First-principles data

When NbWSe2Te2 (P3m1) is calculated with r2SCAN+rVV10, the lowest zone-center optical phonon frequency (negative if imaginary) is 20.16 cm-1.
When shandite-type Ni3In2Se2 (at 4 gigapascals) is calculated with DFT-r2SCAN (remark: without LO-TO splitting), the highest Γ-point phonon frequency is 350 cm-1.
We ran DFT-r2SCAN on TaNb3V4Al4 (Pmm2) (biaxially strained by +0.5% in the (001) plane) and found that its lattice parameter a is 4.958 Å, its b is 5.156 Å, its c is 7.327 Å, its mass density is 6.838 g cm⁻³, its nearest-neighbor distance averaged over all atoms is 2.657 Å and its minimum first-shell coordination distance d_min of Al is 2.558 Å.
We ran PBEsol+DMFT on InScTi2Ag2 (I4mm) and found that its largest local d moment surviving at long times in the paramagnet is 1.107 Bohr magnetons, its maximum equal-time d-shell moment is 1.929 Bohr magnetons and its quasiparticle mass enhancement is 1.702.
When BiTeF (R-3m) is calculated with PET-MAD-S 1.6 (machine-learned potential), the lowest zone-center optical phonon frequency (negative if imaginary) is -131.1 cm-1.
When BaTe (Pm-3m) (biaxially strained by -1.5% in the (001) plane) is calculated with DFT-HSE06, the computed band gap is 1.38 eV.
We ran SevenNet-0 (machine-learned potential) on Sc3Zn2In (P4/mmm) and found that its B0 is 70 GPa.
We ran DFT-HSE06 on BaAs2 (C2/c) and found that its atomic volume is 28.6 Å³/atom. In experiments on BaAs2 (Pc), the volume is 28.99 Å³/atom (diffraction).
We ran DFT-PBEsol on GaAl2NP2 (P3m1) and found that its lowest zone-center optical phonon frequency (negative if imaginary) is 79.82 cm-1.
We ran vdW-DF2 on SnCdSe2 (P6_3mc) and found that its formation energy from the elements is -0.40 eV per atom.
When BeHg2Zn2Se5 (I-4m2) (+2.4% uniaxial strain along [100], other dimensions held) is calculated with DFT-r2SCAN (remark: without LO-TO splitting), the highest Γ-point phonon frequency is 460 cm-1.
We ran PET-OMAD-S (machine-learned potential) on Sc3N2 (P-3m1) (remark: without LO-TO splitting) and found that its highest Γ-point phonon frequency is 534 cm-1.